DFT results

monoclinic nickel diphosphide by LDA → lattice constant a 6.276 Å, lattice constant b 5.525 Å, lattice constant c 5.535 Å, cell angle β 119.67 degrees [observed: a = 6.374, b = 5.616, c = 5.629 Å (single crystal, 100 K, single-crystal X-ray diffraction, on the paper's own axes)]
cubic perovskite strontium titanate by r²SCAN+D4 → lattice constant a 3.899 Å [observed: a = 3.9 Å (cubic perovskite, ceramic, 298 K, powder XRD)]
Al1 Ge1 Nd1 [No. 109] by SCAN → lattice constant a 4.243 Å, lattice constant c 14.636 Å [observed: a = 4.236, c = 14.657 Å (LaPtSi-type tetragonal, 300 K, powder XRD)]
antifluorite lithium telluride [No. 225] by r²SCANh → lattice constant a 6.512 Å [observed: a = 6.5 Å (fluorite, X-ray diffraction)]
sursassite Mn2Al3Si3O11(OH)3 by rVV10 → lattice constant a 8.736 Å, lattice constant b 5.816 Å, lattice constant c 9.778 Å, cell angle β 109.14 degrees
sodium bromate [No. 198] by rVV10 → lattice constant a 6.686 Å [observed: a = 6.711 Å (gamma-irradiated to 19.94 Mrad, X-ray symmetric focusing camera)]
Pd3Si [Pnma] by revPBE → lattice constant a 5.931 Å, lattice constant b 7.656 Å, lattice constant c 5.328 Å [observed: a = 5.735, b = 7.555, c = 5.26 Å (diffraction, on the paper's own axes)]
cesium tetrachlorocuprate [No. 62] by vdW-DF3-opt2 → lattice constant a 9.665 Å, lattice constant b 7.472 Å, lattice constant c 12.165 Å [observed: a = 9.76, b = 7.609, c = 12.397 Å (diffraction, on the paper's own axes)]